Computed values

We ran DFT (r2SCAN) on the Ta-Zn-Ga-Al compound Ta2ZnGa2Al3 (P-4m2) and found that its enthalpy of formation is -0.26 eV atom⁻¹.
When Sr3Si9B36C (R3m) is calculated with DFT (r2SCAN), the enthalpy of formation is -0.25 eV atom⁻¹.
We ran r²SCANh on pseudowollastonite-type SrGeO3 (C2/c) and found that its enthalpy of formation is -2.53 eV atom⁻¹.
We ran DFT (r2SCAN) on AgMg2F5 (Cmcm) and found that its enthalpy of formation is -3.12 eV atom⁻¹.
When Li2CdTiO4 (lithium cadmium titanium oxide) (I-42m) is calculated with HSEsol, the enthalpy of formation is -2.33 eV atom⁻¹.
We ran DFT (r2SCAN) on In5As3S3 (Cm) and found that its enthalpy of formation is -0.52 eV atom⁻¹.
We ran hybrid DFT (HSE06) on CuGeAsS (Pca2_1) and found that its enthalpy of formation is -0.26 eV atom⁻¹.
When the Th-Mg-Cd compound ThMgCd4 (P6/mmm) is calculated with DFT (r2SCAN), the enthalpy of formation is -0.18 eV atom⁻¹.
We ran DFT (r2SCAN) on SrV2O6 (Pbcn) (no spin) and found that its enthalpy of formation is -2.78 eV atom⁻¹.
When Y3CSe2 (P-3m1) is calculated with rev-vdW-DF2, the enthalpy of formation is -1.47 eV atom⁻¹.
We ran DFT (r2SCAN) on Mn2Fe3Ge (manganese iron germanide) (I4_1/amd) and found that its enthalpy of formation is -0.01 eV atom⁻¹.
In the lab, Na2S2 (P63/mmc) shows a formation enthalpy of -398 kJ/mol (powder, 298.15 K, experimental value quoted from the National Bureau of Standards tables). We ran r²SCAN+rVV10 on β-Na2S2 and found that its enthalpy of formation is -1.01 eV atom⁻¹.